First-principles data

According to GGA-PBEsol, K2RbBiF6 (R3) (+3% biaxial strain in the (11-20) plane) has a calculated lowest direct band-gap energy E_dir of 4.930 eV. At the r²SCAN level, CuAl2-type Ta2Ni (+1.5% isotropic strain within the (001) plane) shows a lattice parameter a of 6.281 Å, a cell parameter along the c axis of 4.793 Å, a mass per unit volume of 14.77 g cm⁻³, a mean distance to the closest neighbouring atom of 2.565 Å, a minimum first-shell coordination distance d_min of Ni of 2.397 Å and a longest center-to-vertex distance in the Ni coordination polyhedron of 2.650 Å. Measurements on unstrained Ta2Ni (I4/mcm) find a = 6.216, c = 4.872 Å (diffraction). At the GGA-PBEsol level, In2NAs (P3m1) (-3% biaxial strain in the (10-10) plane) shows a DOS within ~0.2 eV of E_F of 0.150 states/eV per atom, a ⟨v_F⟩ of 4.117 10⁵ m/s, a ħω_p (directional average) of 2.140 eV, a mean ρ_0 × λ over crystal directions of 56.60 10⁻¹⁶ Ω m², a total energy per atom referenced to zero strain of 14.48 meV/atom and an average in-plane stress (tensile positive) of -3.563 GPa. According to PET-OMat-S (machine-learned potential), YCu2GeSi (I4mm, no. 107) has an elastic stiffness c44 of 70.92 GPa, a Voigt-Reuss-Hill Poisson ratio ν_VRH of 0.263, a longitudinal wave velocity of the polycrystalline aggregate of 5.420 km/s, a transverse elastic wave velocity in the polycrystal of 3.072 km/s and a θ_D from the mean sound velocity of 400.8 K. According to r2SCAN+rVV10, ScTiFe4 (F-43m, no. 216) (remark: doubtful) has a formation energy per atom of -0.22 eV atom⁻¹. At the AM05 level, LaAuZn2Ge (I4mm, no. 107) shows a DOS within ~0.2 eV of E_F of 0.407 states/eV per atom. According to MACE-MPA-0 (machine-learned potential), In3BN3P (P3m1, no. 156) ((11-20)-plane biaxial strain: +2%, cell clamped out of plane) has a lowest ω_opt(Γ) (< 0 if imaginary) of 50.29 cm-1. According to r²SCAN, BaZrO3 (I4/mcm, no. 140) (-3% isotropic strain within the (001) plane) (remark: without LO-TO splitting) has a highest-frequency Γ mode without LO–TO splitting of 833 cm-1. When unstrained BaZrO3 (cubic perovskite, Pm-3m) is measured, the highest zone-centre phonon is 516 cm⁻¹ (single crystal, infrared reflectivity with Kramers-Kronig analysis). At the GGA-PBEsol level, LaScV2O8 (I-4m2, no. 119) shows a conduction-band effective mass of 1.15 m_e. According to DFT-LDA, Ta2Pb (I4/mmm, no. 139) has a DOS within ~0.2 eV of E_F of 0.429 states/eV per atom and a ⟨v_F⟩ of 5.107 10⁵ m/s. At the HSE06+D3 level, AlAsSiSe (P3m1, no. 156) (under uniaxial strain of +1% in the [11-20] direction) shows an average strain perpendicular to the loading direction of -0.344 %. According to r²SCAN, Cs2SeCl4Br2 (I4/mmm, no. 139) (+1.5% isotropic strain within the (001) plane) has a static ε_r of 7.1. According to GGA-PBEsol, K2TaBiO6 (Fm-3m) has a θ_D from the mean sound velocity of 529.2 K. At the SOGGA11 level, K2RhO2F (P-3m1, no. 164) (remark: without LO-TO splitting) shows a highest-frequency Γ mode without LO–TO splitting of 462 cm-1. According to r²SCAN, SrScAgSe3 (Cmcm, no. 63) has a lattice parameter a of 4.082 Å, a length of lattice vector b of 13.64 Å, a cell parameter along the c axis of 10.41 Å, a mass per unit volume of 5.472 g cm⁻³ and a mean distance to the closest neighbouring atom of 2.694 Å. At the GGA-PBEsol level, SrLa2Te2F4 (I4/mmm, no. 139) (remark: doubtful) shows an average ε_∞ of 6.749 and a n_avg (long-wavelength limit, mean over directions) of 2.598.